At the MACE-MPA-0 (machine-learned potential) level, NiSi2 in #139 shows a volume per atom of 12 Å^3/atom. When NiSi2 (Fm-3m) is measured, the volume is 13.17 Å³/atom (diffraction).

At the r2SCAN meta-GGA level, AlCo2V in #225 shows a near-Fermi-level density of states (DOS, window half-width ≈ 0.2 eV) of 0.307 states/eV per atom, a Fermi-surface average of v_F of 3.241 10⁵ m/s, a spin polarisation near the Fermi level of 98.69 % and a maximum local spin moment of 1.117 μB. When AlCo2V (Fm-3m) is measured, the ordered moment is 0.92 μB (for Co).

At the MACE-MPA-0+D3(BJ) (machine-learned potential) level, NbFeSb in F-43m (remark: without LO-TO splitting) shows a maximum zone-center phonon frequency (no LO-TO splitting) of 237 cm-1.

According to r2SCAN meta-GGA, CrNb3N4 in #44 (biaxially strained by -1% in the (010) plane) has a D(E_F) of 0.338 states/eV per atom, an E_strain of 4.686 meV atom⁻¹ and a ⟨σ_∥⟩ (tension positive) of -7.483 GPa.

According to HSE06 hybrid DFT, alpha-Ga2O3 has a theoretical bandgap energy of 4.1 eV. In experiments on it, the band gap is 5.1 eV (α, corundum).

At the MACE-MPA-0+D3(BJ) (machine-learned potential) level, Y2PbSnO6 in R32 shows a wavenumber of the lowest-lying optical phonon at the Brillouin zone centre (negative if imaginary) of -172.4 cm-1.

At the r2SCAN meta-GGA level, BaPbSn2O6 in P4/mmm (+0.5% uniaxial strain along [001]) shows a cell parameter a of 4.104 Å, a unit-cell edge length c of 8.252 Å, a crystal density of 8.098 g cm⁻³, an average nearest-neighbour interatomic distance of 2.222 Å, a shortest O–neighbor distance in the first coordination shell of 2.043 Å and a longest O bond length in the first coordination shell of 2.083 Å.

According to r2SCAN meta-GGA, HfTiGe2Si2 in #5 has a crystal density of 7.451 g cm⁻³, an average nearest-neighbour interatomic distance of 2.624 Å, a cell parameter a of 5.018 Å, a cell parameter along the b axis of 8.610 Å, a unit-cell edge length c of 5.074 Å and a conventional-cell β of 119.6 °.

According to GGA-PBE, TaTi3Si8 in #8 has a mean distance between the tantalum site and the 10 closest atoms of 2.700 Å.

According to GGA-PBEsol, Ta2ZrC3 in #164 has a volume per atom of 11 Å^3/atom.

At the WC level, hcp Ru in P63/mmc (-1.2% biaxial strain in the (11-20) plane) shows a volume per atom of 13 Å^3/atom. Experiment gives unstrained Ru (P63/mmc) a volume of 13.55 Å³/atom (diffraction).

At the CHGNet 0.3.0 (machine-learned potential) level, Co2SrO3 in #65 (remark: doubtful: it relaxed to a cell whose proportions differ from the given one's by over 8%) shows a wavenumber of the lowest-lying optical phonon at the Brillouin zone centre (negative if imaginary) of 76.74 cm-1.

At the GFN1-xTB (tight binding) level, BN in #42 (+1.5% (010) biaxial strain, out-of-plane dimension fixed) shows a theoretical minimum direct energy gap of 3.742 eV. In the lab, BN (hexagonal (layered), P63/mmc) shows a smallest direct gap of 6.42 eV (film, 300 K, photocurrent excitation spectroscopy).

At the GGA-PBEsol level, AlWTi in #187 (at 2.5 gigapascals) shows a volume per atom of 15 Å^3/atom.

According to GGA-PBE, B2 RuAl in Pm-3m (remark: without LO-TO splitting) has a maximum zone-center phonon frequency (no LO-TO splitting) of 308 cm-1.

At the r2SCAN meta-GGA level, rhombohedral double perovskite TaBiBa2O6 (biaxially strained by +1.6% in the (0001) plane) (remark: doubtful) shows a hole effective mass (harmonic mean over directions) of 0.428 m0.

At the DFT-LDA level, ReMoTe4 in #187 shows a near-Fermi-level density of states (DOS, window half-width ≈ 0.2 eV) of 0.668 states/eV per atom and a maximum local spin moment of 0.000 μB.

At the GGA-PBEsol level, AlYLa2O6 in #12 shows an electron effective mass of 1.15 m0.

At the PET-OMAD-S (machine-learned potential) level, rock-salt TiC shows a bulk modulus of 277 GPa. In experiments on TiC (Fm-3m), the bulk modulus is 241 GPa (single crystal, 298 K).

At the GFN1-xTB (tight binding) level, ZB GaAs (+3% shear deformation between [110] and [001]) shows a wavenumber of the lowest-lying optical phonon at the Brillouin zone centre (negative if imaginary) of 206.6 cm-1.

According to DFT-LDA, w-AlN has a modulus of rigidity (Hill average) of 123.8 GPa, a Hill-averaged Young's modulus of 310.6 GPa, an elastic stiffness coefficient c11 of 396.4 GPa, an elastic stiffness coefficient c12 of 144.6 GPa and an elastic stiffness coefficient c13 of 112.8 GPa. As measured, it has a shear modulus of 130 GPa (polycrystal, ultrasonic), a Young's modulus of 350 GPa (hexagonal, ceramic), a C11 of 410 GPa (wurtzite, 300 K), a C12 of 148.5 GPa (single crystal, ultrasonic pulse-echo) and a C13 of 100 GPa (wurtzite, 300 K).

At the r2SCAN meta-GGA level, Ta2NiO6 in #2 (biaxially strained by +2% in the (001) plane) shows a net magnetic moment μ of 0.2 μB per atom.

According to GGA-PBE, Al2Ga2N3P in #156 has a volume per atom of 13 Å^3/atom.

According to GGA-PBEsol, ordered In0.8Al0.2N in #12 has a shortest Al–neighbor distance in the first coordination shell of 2.146 Å and a longest Al bond length in the first coordination shell of 2.155 Å.